DFT results

GeCu2O4 (space group C2/c) (-1.5% biaxial strain in the (110) plane) was studied in DFT (PBEsol) (remark: doubtful: it relaxed to a cell whose proportions differ from the given one's by over 8%), where its maximum local spin moment equals 0.555 Bohr magnetons, its strain energy equals 2.614 meV atom⁻¹ and its mean in-plane stress (negative in compression) equals -2.244 GPa. Measurements on unstrained GeCu2O4 (I41/amd) find an ordered moment of 0.89 μB (for Cu, 2 K, neutron powder diffraction). Within MS1, NaMoGa2F6 (space group Fm-3m) is found to have a maximum local spin moment of 2.558 Bohr magnetons.